ordered CsHf₀.₅Ti₀.₅Br₃ [P3̄m1, No. 164] | r2SCAN | total magnetic moment per atom: 0.21 Bohr magnetons per atom
ordered Sr₀.₅Ca₀.₅Mg₂Sb₂ [P2/m, No. 10] | r2SCAN+rVV10 | theoretical lowest direct bandgap: 1.142 eV
ordered Ge₀.₇₅Si₀.₂₅O₂ [C2/m, No. 12], -2.4% uniaxial strain along [001], other dimensions held | GLLB-SC | effective mass of electrons: 0.35 m0
Co₂NiSi₆ [P3̄m1, No. 164] | PW91 | theoretical band-gap energy: 0.00 eV
zinc-blende ZnS, -0.75% biaxial strain in the (110) plane | PBEsol | density ρ: 4.245 g/cm³ | mean nearest-neighbour (NN) spacing: 2.311 angstrom | minimum first-shell distance around S: 2.311 angstrom | longest S–neighbour distance in the first coordination sphere: 2.316 angstrom | out-of-plane strain ε⊥ for the (110) orientation: 0.580 % [lab value: unstrained ZnS (zinc blende, F-43m): density 4.1 g/cm³ (average for mineral)]
Zr₄Al₃C₆ [P6₃/mmc, No. 194], +1% uniaxial strain along [11-20] | r2SCAN | electronic density of states near the Fermi level (within about 0.4 eV): 0.085 states/eV per atom | E(ε) − E(0): 1.467 meV/atom | uniaxial stress σ (positive in tension): 3.872 GPa
Mn5Si3-type Zr₅Si₃ [P6₃/mcm, No. 193] | PBE | V/N: 19.3 Å^3/atom [lab value: volume 18.71 Å³/atom (diffraction)]
Cs₂PbF₆ [Fm3̄m, No. 225] | PBE | bulk modulus K: 12 GPa
Sn₂PbSi [R3m, No. 160] | PBE | V/N: 33.7 Å^3/atom
Hg3B2Ge3C2 [P-6m2] | PBE | ΔHf: 1.01 eV atom⁻¹
Sn5C7Si4 [P3m1] | MACE-MPA-0 (machine-learned potential) | ΔHf: 0.80 eV atom⁻¹
TaSnS₄, two-dimensional (2D) nanosheet | PBE | vacuum work function: 5.55 eV
B1 PbTe | GFN1-xTB (tight binding) | bulk modulus K: 97 GPa [lab value: bulk modulus 41 GPa (cubic, polycrystal, 293 K)]
Ta2NbN3 [Cm], -1.6% biaxial strain in the (001) plane | PBE | theoretical band-gap energy: 0.00 eV
TiTa [Cmmm, No. 65], on the lattice of TiMo | PBE (remark: without LO-TO splitting) | top zone-centre optical mode: 239 1/cm
ordered In₀.₅Ga₀.₅Se [P3m1, No. 156] | r2SCAN+D3(BJ) | lattice parameter a: 3.882 angstrom | unit-cell parameter c: 24.76 angstrom | density ρ: 5.278 g/cm³ | mean nearest-neighbour (NN) spacing: 2.544 angstrom